| Formula | Space group | observed | Functional | Mean atomic volume [Å³/atom] |
|---|---|---|---|---|
| TcCoNi | No. 62 | - | DFT-PBEsol | 11 |
| Co₃VSe₄ | No. 160 | - | r²SCAN+rVV10 | 20 |
| SmScSb | No. 139 | - | DFT-r2SCAN | 27 |
| europium thiosilicate (Eu₂SiS₄) | No. 4 | Eu2SiS4 (P21/m): volume = 23.93 Å³/atom (100 K, diffraction) | r²SCAN+rVV10 | 23 |
| Ra₂AcSbO₆ | No. 164 | - | r²SCANh | 21 |
| NaMo₂F₇ | No. 225 | - | DFT-HSE06 | 14 |
| Fe₃Sn₂F₁₃ | No. 2 | - | DFT-PBE | 16 |
| Cs₄Co₃I₁₂ | No. 14 | - | r²SCAN+rVV10 | 38 |
| CsK2FeF6 | F-43m | - | r²SCAN+U | 18 |
| NaCo₂O₄ | No. 59 | - | DFT-r2SCAN | 11 |
| EuPt₂Sb | No. 194 | - | DFT-r2SCAN | 22 |
| potassium yttrium tetrafluoride (KYF₄) | No. 123 | KYF4 (P32): volume = 15.83 Å³/atom (293 K, diffraction) | r²SCAN+rVV10 | 15 |
| LiZr5Sb3 | P63/mcm | - | DFT-r2SCAN | 21 |
| CaIn₂As₂ | No. 166 | - | DFT-PBE | 28 |
| NiRuTaTe₂ | No. 1 | - | r²SCAN+rVV10 | 20 |
| LuMo3B8 | P6/mmm | - | DFT-r2SCAN | 9 |